First-principles data

When β-gallium(III) nitride is calculated with PET-MAD-S 1.6 (machine-learned potential), the volume is 11.4 Å³/atom. Experimentally, GaN (P63mc) has a volume of 11.52 Å³/atom (diffraction). We ran WC on zinc-blende GaAs (F-43m) and found that its volume is 23.0 Å³/atom. Experiment gives it a volume of 22.59 Å³/atom (diffraction). We ran MACE-MPA-0+D3(BJ) (machine-learned potential) on BaSrTi2O6 (Fm-3m) and found that its volume is 12.5 Å³/atom. When CaF2-type cobalt disilicide is calculated with DFT-LDA, the volume is 12.2 Å³/atom. Experiment gives it a volume of 12.87 Å³/atom (diffraction). When wurtzite ZnO (P63mc) is calculated with DFT (PBE), the volume is 12.4 Å³/atom. In the lab, ZnO (P63mc) shows a volume of 11.80 Å³/atom (diffraction). When HZO (Pban, #50) is calculated with DFT (PBEsol), the volume is 10.9 Å³/atom. We ran DFT (PBEsol) on InGaNSb (P3m1) and found that its volume is 21.3 Å³/atom. When VNbC$_{2}$ (P-6m2, #187) is calculated with DFT (PBEsol), the volume is 9.9 Å³/atom. When TaNbTc$_{2}$ (Fm-3m, #225) is calculated with SevenNet-0 (machine-learned potential), the volume is 16.3 Å³/atom. When Ti$_{2}$CoNiSi$_{2}$ (P2$_{1}$/m, #11) is calculated with DFT (PBE), the volume is 13.1 Å³/atom. We ran PBE+D3(BJ) on In$_{6}$P$_{4}$SbAs (C2, #5) and found that its volume is 27.7 Å³/atom. We ran MACE-MPA-0+D3(BJ) (machine-learned potential) on Ga$_{3}$Al$_{3}$As$_{3}$SbP$_{2}$ (P31m, #157) and found that its volume is 22.8 Å³/atom. We ran DFT (PBE) on Mg$_{4}$PdZn (C2/m, #12) and found that its volume is 18.7 Å³/atom. When VCoSi (Pnma, #62) is calculated with PET-MAD-S 1.6 (machine-learned potential), the volume is 11.7 Å³/atom. In the lab, it shows a volume of 12.23 Å³/atom (293 K, diffraction). When HfSi$_{2}$N$_{4}$ (Pm, #6) is calculated with DFT-LDA, the volume is 12.0 Å³/atom. When Hf$_{2}$ZrPtS$_{8}$ (P-1, #2) is calculated with PBE+D3(BJ), the volume is 20.8 Å³/atom. When PbSnSeS (C2) is calculated with DFT-LDA, the volume is 25.6 Å³/atom. When orthorhombic tridymite (silicon dioxide) (C222$_{1}$, #20) is calculated with SevenNet-0+D3(BJ) (machine-learned potential), the volume is 14.6 Å³/atom. In experiments on it, the volume is 15.08 Å³/atom (diffraction). We ran PET-OMat-S (machine-learned potential) on Sn$_{3}$CdZnSe$_{5}$ (Cm, #8) and found that its volume is 26.1 Å³/atom. We ran DFT (PBE) on hafnia (C2/m, #12) and found that its volume is 14.7 Å³/atom. Experiment gives HfO2 (P21/c) a volume of 11.53 Å³/atom (diffraction). We ran AM05 on Tl2ZnI2Cl2 (P21) and found that its volume is 33.4 Å³/atom. When CrFeAs (P4/nmm, #129) is calculated with DFT (PBEsol) (remark: doubtful), the volume is 12.5 Å³/atom. We ran DFT (PBEsol) on PdTeSe (P3m1, #156) and found that its volume is 21.4 Å³/atom. When half-Heusler yttrium platinum antimonide is calculated with r2SCAN+rVV10, the volume is 23.5 Å³/atom. Measurements on it find a volume of 23.05 Å³/atom (diffraction).